Computed values

Compound	Space group	Case	Functional	Result	lab value
Mg4ThS6	No. 63	-	DFT-r2SCAN	formation energy -1.82 eV/atom	-
SnTa2Se4	R-3m	(0001) surface	r²SCAN+rVV10	surface energy per unit area 0.23 J/m²	-
In7Se2S7	No. 164	-	r²SCAN+rVV10	volume 25.7 Å³/atom	-
Sc4ZrP5	No. 71	(105) facet	DFT-r2SCAN	surface energy per unit area 0.83 J/m²	-
MgMo2N2S2	P-3m1	-	DFT-HSE06	calculated VBM–CBM gap 1.41 eV	-
Tl2Hg5Te8	No. 119	-	r²SCAN+rVV10	G-modulus 12 GPa; modulus of elasticity 32 GPa	-
BeHfSe2	No. 186	temperature: 300	r²SCAN+rVV10	r2SCAN-BTE phonon thermal conductivity at 300 K, maximised over all directions 26.37 W m⁻¹ K⁻¹; κ_L (avg., isotopically pure, 300 K, r2SCAN-BTE) 24.42 W m⁻¹ K⁻¹; proportion of heat-carrying phonon scattering due to four-phonon interactions in an r2SCAN BTE calculation at 300 K 4.1 %; r2SCAN BTE mean free path Λ_50 at 50% thermal conductivity accumulation at 300 K 136.9 nm; BTE-calculated LTC along the a axis at 300 K using r2SCAN 26.37 W m⁻¹ K⁻¹; component of the lattice thermal conductivity tensor along b at 300 K (DFT-r2SCAN, BTE) 26.37 W m⁻¹ K⁻¹	-
SrAg2SiS4	No. 23	-	r²SCANh	calculated VBM–CBM gap 1.77 eV	SrAg2SiS4 (tetragonal Ag2BaGeS4 type, I-42m): band gap 2.08 eV (powder, diffuse reflectance)
Sc3AlO	No. 221	-	DFT-r2SCAN	volume 16.7 Å³/atom	-
Rb8AuIn11	R-3c	-	r²SCANh	net magnetic moment μ 0.00 μB/atom	-
Lu2MoO6	No. 15	-	Boltzmann equation in r²SCAN+U	relative contribution of phonon coherences to the lattice thermal conductivity at 300 K (BTE, r2SCAN+U) 20.73 %; κ_L,max/κ_L,min at 300 K from the r²SCAN+U phonon BTE 1.48; r2SCAN+U BTE phonon thermal conductivity κ_ph in the direction of poorest heat conduction at 300 K 2.28 W m⁻¹ K⁻¹; average frequency-normalised phonon broadening at 300 K at the r2SCAN+U level 2.5 %; average κ_lat (r2SCAN+U, 300 K) 2.72 W m⁻¹ K⁻¹	-
silver phosphate	No. 218	-	r²SCAN, of the electrons alone, at long wavelengths	birefringence Δn 0.000; refraction index 2.026	refractive index 1.975 (cubic H2_1, at 589 nm)
LiLuMo3O8	No. 186	-	r²SCAN+U	K_0 158 GPa	-
Rh2MoO6	No. 136	-	r²SCAN+U	K_0 261 GPa	-
CsAu9Ga16	No. 123	-	r²SCAN+rVV10	current spin polarization P (majority minus minority) 0.00 %; √⟨v_F²⟩ 7.81 10⁵ m/s; smallest principal plasma frequency 1.90 eV; resistivity–MFP product 16.5 10⁻¹⁶ Ω m²; ρ × λ (best axis) 11.8 10⁻¹⁶ Ω m²; resistivity times electron mean free path along the axis where the product is largest 83.6 10⁻¹⁶ Ω m²	-
rock salt thallium bromide	No. 225	-	DFT-r2SCAN	volume 37.3 Å³/atom	TlBr (Pm-3m): volume 31.52 Å³/atom (diffraction)
Mg2N	No. 166	-	DFT-r2SCAN	volume 15.4 Å³/atom	-
molybdenum oxytrifluoride	No. 8	-	r²SCAN+U+rVV10	G-modulus 43 GPa; modulus of elasticity 103 GPa	-
NaBaTiTaO6	R3m	-	r²SCAN+rVV10	volume 12.5 Å³/atom	-
PbPtSe3	Pnma	temperature: 300	r²SCAN+rVV10	c-axis κ_lat at 300 K from first-principles Boltzmann transport (r²SCAN) 0.75 W m⁻¹ K⁻¹	-
boron monoxide	No. 14	-	DFT-r2SCAN	density 2.12 g cm⁻³; cohesive energy per atom 6.35 eV/atom	-
KAgAu	No. 51	-	r²SCAN+rVV10	hyperbolic bandwidth 1.55 eV; C* (CIE L*C*h) 17; L* value 82; a* value -2; b* 17; minimum plasma energy over polarizations 3.37 eV	-
TlLaMo2O8	No. 82	-	DFT-r2SCAN	net magnetic moment μ 0.00 μB/atom	-
Zr2Al5Si	No. 115	-	DFT-PBEsol	ρ_el-ph (T = 300 K, lowest-resistivity direction) 13.01 μΩ-cm; maximum-to-minimum directional resistivity ratio 1.74; phonon contribution to the electrical resistivity at 77 K (Ziman formula) 1.38 μΩ-cm; temperature coefficient of resistivity (TCR) due to electron-phonon scattering at 300 K 0.401 % per K; τ_Drude(300 K) 29.1 fs; PBEsol plasma energy 3.33 eV	-